Compound; Space group; Case; Method; Volume per atom [Å³/atom]; measured
In2LaCsBr6; R3; -; AM05; 43.3; -
ordered AlP0.5Sb0.5; P3m1; under uniaxial strain of +1.5% in the [11-20] direction; DFT-PBEsol; 24.8; -
CrAu5; Cmmm; -0.75% biaxial strain in the (001) plane; DFT-HSE06; 17.2; -
MgVI4; R-3m; +2.4% uniaxial strain along [11-20]; PET-OMat-S+D3(BJ) (machine-learned potential); 32.6; -
InAlN2; R3m; +1.5% biaxial strain in the (10-10) plane; DFT-r2SCAN; 13.2; -
SnPtS2Te2; P2/m; -2.4% uniaxial strain along [100]; r2SCAN+rVV10+SOC; 25.5; -
InAgSe2O8; C2/m; -; MACE-MPA-0 (machine-learned potential); 16.2; -
In2Mg6N; Fm-3m; -; DFT-PBEsol; 19.0; -
Ag5Pt; Pmmm; -; MACE-MPA-0 (machine-learned potential); 17.5; -
Al3InSbAs3; P3m1; -; HISS+SOC; 25.5; -
orthorhombic ZnAs; -; under uniaxial strain of -0.8% in the [010] direction; DFT-r2SCAN; 19.3; unstrained ZnAs (Pbca): volume = 19.49 Å³/atom (300 K, diffraction)
MoMgN2; P6_3/mmc; -3% isotropic strain within the (10-10) plane; DFT-r2SCAN; 9.2; unstrained MoMgN2 (P63/mmc): volume = 9.68 Å³/atom (298 K, diffraction)